Calculated properties

## Zr$_{3}$YS$_{6}$ in C2/m
r2SCAN+rVV10 results
shear elastic modulus: 46 GPa
Young's modulus: 113 GPa

## Nb$_{3}$PoBr$_{3}$Cl$_{4}$ in P3m1
r2SCAN+rVV10 results
shear elastic modulus: 14 GPa
Young's modulus: 36 GPa

## Al$_{4}$Ga$_{2}$CoCa in P4/mmm
r2SCAN meta-GGA results
shear elastic modulus: 55 GPa
Young's modulus: 136 GPa

## ordered ScSe$_{0.25}$S$_{0.75}$ in Cmmm
r2SCAN meta-GGA results
shear elastic modulus: 56 GPa
Young's modulus: 141 GPa

## BaReOs3Si4 in Cm
r2SCAN meta-GGA results
shear elastic modulus: 75 GPa
Young's modulus: 200 GPa

## Al$_{2}$GaP$_{3}$ in Amm2
r2SCAN meta-GGA results
shear elastic modulus: 46 GPa
Young's modulus: 116 GPa

## SrAlGeO$_{6}$B in P$\bar{3}$
r2SCAN meta-GGA results
shear elastic modulus: 62 GPa
Young's modulus: 160 GPa

## Zn$_{3}$Mg$_{2}$O$_{8}$H$_{8}$Br$_{6}$ in P$\bar{1}$
r2SCAN+rVV10 results
shear elastic modulus: 12 GPa
Young's modulus: 33 GPa

## Sc7SiS5 in Cmcm
r2SCAN meta-GGA results
shear elastic modulus: 56 GPa
Young's modulus: 141 GPa

## TaSi$_{2}$ (tantalum disilicide) in I4/mmm
r2SCAN meta-GGA results
shear elastic modulus: 154 GPa
Young's modulus: 364 GPa
expt.: TaSi2 (P6222): Young's modulus = 337 GPa (293 K); TaSi2 (P6422): shear modulus = 151 GPa (295 K, resonant ultrasound spectroscopy)

## Tl2Ag2HgZn3As4Se12 in P1
r2SCAN meta-GGA results
shear elastic modulus: 14 GPa
Young's modulus: 37 GPa

## CsCl-type RuV
DFT (PBEsol) results
shear elastic modulus: 86 GPa
Young's modulus: 234 GPa

## stannite CdCu$_{2}$SiTe$_{4}$ in I$\bar{4}$2m
r2SCAN meta-GGA results
shear elastic modulus: 24 GPa
Young's modulus: 62 GPa

## MoLu$_{2}$O$_{6}$ in C2/c
r2SCAN meta-GGA results
shear elastic modulus: 58 GPa
Young's modulus: 152 GPa

## ZrY$_{2}$N$_{3}$ in C2/m
r2SCAN meta-GGA results
shear elastic modulus: 147 GPa
Young's modulus: 354 GPa

## ZnCuSe$_{2}$ in I$\bar{4}$2d
r2SCAN meta-GGA results
shear elastic modulus: 15 GPa
Young's modulus: 43 GPa